Computed values

formula; space group; system; theory; remark; result; experiment
RbI2; C2/m; -; GGA-PBEsol; -; "frequency of the lowest Γ-point optical mode (negative values denote imaginary frequencies) 13.47 cm-1; orientationally averaged electronic relative permittivity εr,∞ 4.794; polarization-averaged long-wavelength refractive index 2.190"; -
monoclinic MgO4W; P21/c; -; GGA-PBEsol; -; volume per atom 27.1 Å³ per atom; MgO4W (P2/c): volume 10.98 Å³/atom (diffraction)
monoclinic CaO6V2; C2/m; uniaxial strain ε = -1% along [001]; rev-vdW-DF2; -; "total energy per atom referenced to zero strain 0.282 meV per atom; uniaxial stress σ (positive in tension) -0.716 GPa"; -
cubic BCo3Sc; Pm-3m; -; HSE06; -; "density of states within about 0.2 eV of the Fermi energy 0.522 states/eV per atom; near-EF spin polarization -59.57 %; largest local magnetic moment (spin contribution) 1.987 μ_B"; -
rhombohedral BiCsS2; R-3m; -; BLYP; -; computed VBM–CBM gap 1.19 eV; BiCsS2 (β, CsSbS2 type, P21/c): band gap 1.43 eV
orthorhombic IrRh3Sn2Ti2; C222; -; HSE06; -; "density of states within about 0.4 eV of the Fermi energy 0.199 states/eV per atom; highest Γ-point phonon frequency of the simulation cell 309.9 cm-1; TiRh2Sn–TiIr2Sn mixing energy (I4/mmm endmembers as reference) -6.937 meV per atom"; -
tetragonal BeCdO2; P-4m2; -; PBEsol+D3(BJ)-ATM; -; volume per atom 10.5 Å³ per atom; -
NaScAg2Cl6; R3; +0.75% biaxial strain in the (0001) plane; r²SCAN; without LO-TO splitting; highest-frequency Γ mode without LO–TO splitting 282 cm-1; -
orthorhombic GaN3Sc2; Cmcm; -; GGA-PBEsol; -; frequency of the lowest Γ-point optical mode (negative values denote imaginary frequencies) 73.81 cm-1; -
Si3GeS4Se4; Imm2; -; rVV10; doubtful; directionally averaged hole effective mass (harmonic mean) 1.059 m₀; -
monoclinic GaIn3NSb3; Pm; -; GGA-PBEsol; -; volume per atom 27.2 Å³ per atom; -
tetragonal Al3Fe4; I4/mmm; -; MEAM (force field); without LO-TO splitting; highest-frequency Γ mode without LO–TO splitting 358 cm-1; -
orthorhombic Ca2IrLa2Ru3Sn4; Fmm2; -; PET-MAD-S 1.6 (machine-learned potential); -; "aggregate shear-wave velocity VS 1.971 km/s; Debye temperature ΘD from the average sound velocity 225.7 K"; -
Sc2Mn2RuSn; C2/m; -; r²SCAN; -; magnetic moment 1.18 μB per atom; -
hexagonal AgNi6Sb; P-6m2; -; HSE06; -; "density of states within about 0.2 eV of the Fermi energy 0.225 states/eV per atom; near-EF spin polarization -18.57 %; largest local magnetic moment (spin contribution) 0.833 μ_B"; -
orthorhombic Ca8SSeTe6; Pmm2; -; GGA-PBEsol; -; "directionally averaged hole effective mass (harmonic mean) 0.355 m₀; VRH shear modulus G 7.98 GPa; Young's modulus E in the Hill approximation 22.14 GPa; highest Γ-point phonon frequency of the simulation cell 244.5 cm-1; VRH Poisson's ratio 0.388; longitudinal wave speed cL in a polycrystal 3.553 km/s"; -
skippenite (Bi2Se2Te); R-3m; at 3 GPa; rev-vdW-DF2; -; "frequency of the lowest Γ-point optical mode (negative values denote imaginary frequencies) 48.51 cm-1; lattice thermal conductivity (κxx + κyy + κzz)/3 at room temperature 2.926 W/mK; lattice thermal conductivity perpendicular to the c axis at room temperature 3.091 W/mK; κL,c(300 K) 2.596 W/mK; isotropic average of the lattice thermal conductivity tensor at room temperature in the absence of isotopic disorder 2.952 W/mK"; Bi2Se2Te (R-3m): thermal conductivity 1.45 W/(m K) (total, n-type), thermal conductivity 1.45 W/(m K) (n-type, conductivity 8.3e4 S/m), thermal conductivity 1.45 W/(m K) (n-type)
tetragonal Al2As3Ga4P3; P-4m2; -; GFN1-xTB (tight binding); -; B0 56 GPa; -
monoclinic Ni5Ta; C2/m; -; MACE-MPA-0 (machine-learned potential); -; E_form -0.24 eV atom⁻¹; -
rhombohedral CdHgSTe; R3m; -; GGA-PBEsol; -; E_form -0.30 eV atom⁻¹; -
rhombohedral Ga4InP2Sb3; R3m; at 2 GPa; HSE06; -; volume per atom 25.7 Å³ per atom; -
Ti4IrRh3Sb4; P-43m; -; r²SCAN; -; "ρ 8.561 g cm⁻³; nearest-neighbor distance averaged over all atoms 2.640 Å; cell parameter a 6.116 Å; Rh–neighbour distance averaged over the 8 closest atoms 2.647 Å; Ir–neighbour distance averaged over the 8 closest atoms 2.654 Å"; -
orthorhombic Ag2BaS4V; I222; -; GGA-PBEsol; -; magnetic moment 0.13 μB per atom; -
tetragonal As4BeCdGe2; I-4; uniaxial strain ε = -1% along [001]; GGA-PBEsol; without LO-TO splitting; highest-frequency Γ mode without LO–TO splitting 481 cm-1; -